Computed values

DFT-r2SCAN predicts that Hf3Au2N2 (P3m1) has a formation energy from the elements of -1.10 eV atom⁻¹.
DFT-r2SCAN predicts that Al8Cu4Th (No. 139) has a volumetric mass density of 5.81 g/cm3, an energy above the lowest-energy combination of other phases of 14 meV per atom, a cohesion energy of 4.17 eV atom⁻¹ and a density of states at the Fermi level of 0.36 per eV per atom.
DFT-r2SCAN gives the CuSe (10-12) surface (No. 186) a surface energy of 0.37 J/m².
DFT-r2SCAN predicts that the Ti2SrBaSi2O10 (11-1) surface (No. 7) has a surface energy of 0.94 J/m².
DFT-r2SCAN gives ThCuPO (P4/nmm) a volumetric mass density of 9.04 g/cm3, an energy above the lowest-energy combination of other phases of -47 meV per atom, a cohesion energy of 6.20 eV atom⁻¹ and a density of states at the Fermi level of 0.03 per eV per atom.
r²SCAN+rVV10 predicts that In17CmAs6Se36 (P1) has a volumetric mass density of 5.53 g/cm3, an energy above the lowest-energy combination of other phases of 44 meV per atom and a cohesion energy of 3.30 eV atom⁻¹.
the study of doping limits (r²SCAN, against HSE06's band edges) predicts that 2H-NiBaO3 (No. 194) has an n-type Fermi-level limit below EC of 0.02 eV.
RPBE predicts that the Ru4Ti8Cu9La2O36 (001) surface (No. 71) (slab: large) has a ΔE_ads(OOH) at the RPBE level of 3.87 eV.
r²SCAN+rVV10 gives IrBiS3 (No. 62) a volumetric mass density of 8.26 g/cm3, an energy above the lowest-energy combination of other phases of 12 meV per atom and a cohesion energy of 4.37 eV atom⁻¹.
r²SCAN+rVV10 predicts that Al3PS3 (No. 31) has a G-modulus of 29 GPa and an E-modulus of 72 GPa.
DFT-HSE06 predicts that cubic W2ZrO8 (No. 198) has a calculated band gap Eg of 5.26 eV. In experiments on it, the band gap is 4.0 eV (powder).
DFT-HSE06 gives Hf16PdZn15O48 (No. 1) a formation energy from the elements of -2.69 eV atom⁻¹.
DFT-r2SCAN predicts that TiMn3N4 (No. 123) has a volumetric mass density of 5.96 g/cm3, an energy above the lowest-energy combination of other phases of 20 meV per atom, a cohesion energy of 5.10 eV atom⁻¹ and a density of states at the Fermi level of 0.40 per eV per atom.
DFT-HSE06 predicts that In4Cd4Pd4IrLi3 (No. 225) has a calculated band gap Eg of 0.00 eV.
DFT-r2SCAN gives TaBe2N3 (No. 36) a volumetric mass density of 7.03 g/cm3, an energy above the lowest-energy combination of other phases of 87 meV per atom and a cohesion energy of 6.14 eV atom⁻¹.
the study of adsorption in HSE06+D4 (starting from r²SCAN+rVV10's structures) predicts that the (001) surface of Na4CuSc2In3ZrS12 (P21/m) has a CO adsorption energy (HSE06+D4) of -0.88 eV.
DFT (LDA) predicts that Al2BaAs2 (No. 14) has a volumetric mass density of 4.64 g/cm3 and an energy above the lowest-energy combination of other phases of 0 meV per atom.
DFT-r2SCAN gives the Fe4MnSi3 (010) surface (No. 38) a vacuum work function of 4.82 eV.
DFT-r2SCAN predicts that CaNb2O6 (Pnma) has a formation energy from the elements of -3.13 eV atom⁻¹. In experiments on CaNb2O6 (Pbcn), the formation enthalpy is -2664 kJ/mol, or -3.068 eV/atom (powder, 298.15 K).
DFT-HSE06 predicts that Li4Ta4O9 (P-31m) has a calculated band gap Eg of 1.25 eV.
r²SCAN+rVV10 predicts that Sc2Mg2SbN5 (No. 2) has a net magnetic moment μ of 0.00 μB per atom.
r²SCAN+rVV10 gives the H interstitial in In3SbTe4 (No. 166) a single-atom hydrogen binding energy in the host of -0.77 eV, a volume change on inserting one H atom of 10.2 Å3 and a change in total magnetic moment of the cell on adding one H atom of 0.00 μ_B.
DFT-r2SCAN predicts that α-Cr2O3 has a bulk elastic modulus of 234 GPa. Measurements on Cr2O3 (R-3c) find a bulk modulus of 232.5 GPa.
r²SCAN+rVV10 predicts that the (0001) surface of MgAl2Te4 (P63mc) has a surface energy of 0.11 J/m².
DFT-r2SCAN predicts that the Cd2Sr6As2S5 (0001) surface (No. 166) has a surface energy of 0.52 J/m².
DFT-r2SCAN predicts that Mo2LiN3 (No. 182) has an atomic volume of 9.6 Å³/atom.
r²SCAN+rVV10 predicts that Zn2HgMg2Se5 (No. 119) has an atomic volume of 25.1 Å³/atom.
DFT-r2SCAN gives Ir4Cu2Ga9 (P31m) (species: Fe) a driving force (−ΔE) for reaction with solid Fe of 0.06 eV per Fe atom and a mass of Fe taken up in step 1 relative to initial sample mass of 3.7 %.
DFT-r2SCAN gives RhNi2Y3Sb3 (No. 119) an atomic volume of 21.9 Å³/atom.
HSE06, as a correction to r²SCAN+rVV10 gives the MoMgO4 (0001) surface (No. 148) an ionization energy (HSE06) of 10.02 eV and an E_vac − E_CBM (HSE06, most stable face) of 4.75 eV.
r²SCAN+rVV10 gives NdCs2Cl5 (No. 62) a volumetric mass density of 3.55 g/cm3 and an energy above the lowest-energy combination of other phases of 31 meV per atom.
DFT-r2SCAN predicts that the (110) surface of Cu2ThTi2O7 (Pnnm) has a surface energy of 1.08 J/m².